When a two-dimensional (2D) nanosheet of TiSSe (on the lattice of SnSSe) is calculated with HSE06, the calculated lowest direct band-gap energy E_dir is 1.134 eV. When SrTiO3 in P4mm (+1.6% biaxial strain in the (001) plane, other dimensions held) is calculated with PBE, the calculated lowest direct band-gap energy E_dir is 2.257 eV. Measurements on unstrained SrTiO3 (perovskite, Pm-3m) find a smallest direct gap of 3.75 eV (ellipsometry). When Ga3AlAs4 in P3m1 is calculated with GW (G0W0 from PBE), the calculated lowest direct band-gap energy E_dir is 1.401 eV. Measurements on Ga0.75Al0.25As (alloy, F-43m) find a band gap of 1.81 eV (film, 300 K, direct, reflectivity). We ran GW (G0W0 from PBE) on arsenopyrite FeAsS (+4.5% shear strain between [100] and [010]) and found that its calculated lowest direct band-gap energy E_dir is 1.090 eV. As measured, unstrained FeAsS (P21/c) has a band gap of 0.78 eV.